Calculated properties

We ran HSEsol on tetragonal SrRh₂B₂N (space group No. 139) (at 5 GPa) and found that its atomic volume is 12 Å^3/atom. We ran r²SCAN+rVV10 on monoclinic Sn₂TiS₆ (space group No. 12) and found that its harmonic mean of the directional hole effective masses is 0.713 m_0, its modulus of rigidity (Hill average) is 22.26 GPa, its modulus of elasticity (Hill average) is 55.37 GPa and its isotropic Poisson ratio (VRH) is 0.243. We ran r²SCAN on wurtzite GaN (space group No. 186) (+3% (11-20) biaxial strain) (remark: without LO-TO splitting) and found that its highest optical phonon frequency at Γ is 649 cm-1. As measured, unstrained GaN (P63mc) has a highest zone-centre phonon of 692 cm⁻¹ (300 K, inelastic x-ray scattering). We ran r²SCAN on trigonal Hf₃C₂N (space group No. 164) (+5.4% shear deformation between [0001] and [1-100]) and found that its density of states within about 0.2 eV of the Fermi energy is 0.149 states/eV per atom, its strain energy Es is 22.87 meV per atom and its shear stress σs is 11.32 GPa. When orthorhombic AlInSbBi (space group No. 25) (-2.4% (010) biaxial strain) is calculated with vdW-DF2, the atomic volume is 37 Å^3/atom. We ran MS-B86bl on rhombohedral RbOsF₆ (space group No. 166) and found that its total magnetic moment per atom is 0.4 Bohr magnetons per atom. We ran CAM-B3LYP on cubic Ba₂TiSnO₆ (space group No. 225) (at 3 GPa) and found that its calculated lowest direct band-gap energy E_dir is 8.012 eV. When triclinic Al₅Ge₃ (space group No. 1) (cell parameters taken from Si₅Ge₃) is calculated with LDA, the density of states within about 0.2 eV of the Fermi energy is 0.480 states/eV per atom. We ran PBEsol on rhombohedral In₅Al₂AsSb₆ (space group No. 160) (remark: without LO-TO splitting) and found that its highest optical phonon frequency at Γ is 343 cm-1. When trigonal SrMgAu₂Al₂ (space group No. 164) is calculated with HSE06 (remark: without LO-TO splitting), the highest optical phonon frequency at Γ is 300 cm-1. When rhombohedral AgPbSeI (space group No. 160) (cell parameters taken from NaPbSeI) is calculated with PBE0, the calculated lowest direct band-gap energy E_dir is 2.866 eV. When triclinic K₄PtP₂S₈ (space group No. 2) is calculated with r²SCAN+rVV10, the atomic volume is 25 Å^3/atom. We ran optB86b-vdW on rhombohedral MgNi (space group No. 166) and found that its density of states within about 0.2 eV of the Fermi energy is 0.737 states/eV per atom. We ran HSE12+SOC on trigonal Mo₃Ta₂NbC₆ (space group No. 164) and found that its density of states within about 0.4 eV of the Fermi energy is 0.334 states/eV per atom. We ran PBEsol on rhombohedral BaAu₃Si (space group No. 160) and found that its density of states within about 0.2 eV of the Fermi energy is 0.308 states/eV per atom, its orientationally averaged unscreened plasma frequency is 4.788 eV, its bare in-plane plasma frequency ωp,ab is 4.663 eV, its ħω_p,c is 5.029 eV, its ρ × λ (directional average) is 18.61 10⁻¹⁶ Ω m² and its product of resistivity and electron mean free path in the ab plane is 19.73 10⁻¹⁶ Ω m². We ran DD-RSH-CAM on cubic SrF₂ (space group No. 225) (+1.5% shear deformation between [001] and [110]) and found that its calculated band gap is 12.9 eV. When triclinic Zr₃CuAu₂Ga₃Sn₃ (space group No. 2) is calculated with r²SCAN, the longitudinal wave velocity of the polycrystalline aggregate is 4.175 km/s, the speed of sound (shear waves, polycrystal) is 2.045 km/s and the ΘD (elastic) is 257.1 K. We ran PET-MAD-S 1.6 (machine-learned potential) on trigonal Hf₃Pt₂ (space group No. 164) and found that its lowest zone-center optical phonon frequency (negative if imaginary) is 55.41 cm-1. We ran r²SCAN on orthorhombic AlBN₂ (space group No. 31) (+3% (100) biaxial strain) and found that its calculated lowest direct band-gap energy E_dir is 5.160 eV. When monoclinic Sr₄GeTeI₂ (space group No. 10) (uniaxially strained by +3% along [100], zero transverse strain) is calculated with HISS, the calculated band gap is 0.8 eV. We ran r²SCAN on orthorhombic TiMo₃ (space group No. 71) and found that its atomic volume is 16 Å^3/atom. We ran r²SCAN+rVV10 on orthorhombic Cd₂PtO₄ (space group No. 55) (cell parameters taken from Ca₂PtO₄) and found that its calculated band gap is 0.8 eV. When orthorhombic Zr₃NiO (space group No. 63) (-1% (001) biaxial strain) is calculated with vdW-DF2, the density of states within about 0.2 eV of the Fermi energy is 0.748 states/eV per atom, the strain energy Es is 2.830 meV per atom and the mean in-plane stress (negative in compression) is -2.653 GPa. When rhombohedral GaAl₄Sb₂As₃ (space group No. 160) is calculated with PET-OMat-S (machine-learned potential), the modulus of rigidity (Hill average) is 32.68 GPa, the modulus of elasticity (Hill average) is 81.95 GPa, the C11 is 101.7 GPa, the C12 is 33.17 GPa, the C13 is 28.29 GPa and the C33 is 116.7 GPa. When monoclinic Sc₂SnGeO₇ (space group No. 8) is calculated with LDA, the average high-frequency dielectric constant is 3.892 and the mean long-wavelength refractive index is 1.973. We ran r²SCAN on rhombohedral CaInSeS (space group No. 160) and found that its density is 4.477 g/cm^3, its ⟨dNN⟩ is 2.877 Å, its lattice constant a is 4.071 Å, its unit-cell parameter c is 20.61 Å and its mean bond length between the In site and its 6 nearest neighbours is 2.927 Å. When trigonal Cs₃ClBr₂ (space group No. 164) is calculated with PBEsol+SOC, the lowest zone-center optical phonon frequency (negative if imaginary) is 38.14 cm-1. We ran r²SCAN on Lu2C3N6 (space group C2/m) and found that its me* is 0.76 m_0. When LiCa2PSe (space group P4/mmm) (-1.5% biaxial strain in the (001) plane) is calculated with PET-OMat-S (machine-learned potential), the atomic volume is 26 Å^3/atom. We ran HSE03 on Ta₂AlC MAX phase (space group No. 194) and found that its density of states within about 0.2 eV of the Fermi energy is 0.304 states/eV per atom. When trigonal Ta₄NbTiC₃ (space group No. 156) is calculated with r²SCAN, the density is 12.11 g/cm^3, the ⟨dNN⟩ is 2.179 Å, the lattice constant a is 3.102 Å, the unit-cell parameter c is 14.83 Å and the mean bond length between the Ti site and its 3 nearest neighbours is 2.156 Å. When orthorhombic FeCo₂In₂Ga₂ (space group No. 69) is calculated with LDA (VWN), the total magnetic moment per atom is 0.0 Bohr magnetons per atom.